Calculated properties

Within PBEsol, tetragonal ZrN [I4/mmm, No. 139] (at 10 GPa) (remark: doubtful) is found to have an electronic DOS in a window of about ±0.4 eV centered on the Fermi energy of 0.302 states/eV per atom.
tetragonal GeSiC2 [P-4m2, No. 115] (-2.25% biaxial strain in the (001) plane) was studied in SevenNet-0+D3(BJ) (machine-learned potential), where its cell volume per atom equals 11 Å3/atom.
orthorhombic ZrTiO4 [Pmn21, No. 31] (-1.5% biaxial strain in the (001) plane) was studied in PBE, where its computed smallest direct gap equals 2.224 eV. Experiment gives unstrained ZrTiO4 (alloy, Pbcn) a band gap of 3.65 eV (diffuse reflectance at room temperature).
rhombohedral Au6CdZrSe6 [R3, No. 146] (at 6 GPa) was studied in PBEsol, where its cell volume per atom equals 20 Å3/atom.
NaBiF6 [R-3] was studied in PBEsol, where its lowest optical-branch frequency at the BZ center (negative for an imaginary mode) equals 73.17 cm^-1, its average high-frequency dielectric constant equals 2.122, its n_avg (long-wavelength limit, mean over directions) equals 1.457 and its birefringence (n_e − n_o) equals -0.008.
monoclinic Zr2I3Br3 [Pm, No. 6] (at 0.5 GPa) was studied in LDA, where its computed band-gap energy equals 0.0 eV.
Within r²SCAN, AlSb [F-43m] is found to have a Voigt–Reuss–Hill shear modulus of 32.33 GPa, a Young's modulus (Voigt–Reuss–Hill average) of 81.30 GPa, an elastic constant C11 of 86.01 GPa, an elastic constant C12 of 40.73 GPa and an elastic constant C44 of 41.05 GPa. As measured, AlSb (F-43m) has a shear modulus of 32.5 GPa (isotropic average), a Young's modulus of 83 GPa (polycrystal, 298 K), a C11 of 87.69 GPa (zinc blende, 300 K), a C12 of 43.41 GPa (single crystal, 298 K) and a C44 of 41.55 GPa (sphalerite, 300 K, ultrasonic wave propagation).
sulvanite Cu3NbS4 (-1% uniaxial strain along [001]) was studied in LDA, where its cell volume per atom equals 19 Å3/atom. As measured, unstrained Cu3NbS4 (P-43m) has a volume of 20.80 Å³/atom (294 K, diffraction).
tetragonal Pb2TiSnO6 [P4/mmm, No. 123] was studied in MACE-MPA-0+D3(BJ) (machine-learned potential), where its elastic constant C44 equals 82.53 GPa.
Fe3AlB [Pm-3m] was studied in LDA (remark: doubtful: it includes the strain energy of another functional's geometry), where its enthalpy of formation equals -0.1 eV/atom.
cubic BaZrO3 [Pm-3m, No. 221] (-2.4% uniaxial strain along [110]) was studied in SevenNet-0 (machine-learned potential), where its cell volume per atom equals 15 Å3/atom. Experimentally, unstrained BaZrO3 (Pm-3m) has a volume of 14.73 Å³/atom (diffraction).
Cd3Zn2S5 [R3m] (-2% uniaxial strain along [11-20]) was studied in PBE, where its unit-cell edge length c equals 50.29 Å, its theoretical density equals 4.444 g/cm^3, its average distance from each atom to its closest neighbor equals 2.446 Å, its minimum distance from Zn to its nearest neighbors equals 2.345 Å, its maximum first-shell Zn–neighbour separation r_max equals 2.446 Å and its ⟨ε_⊥⟩ equals 0.631 %.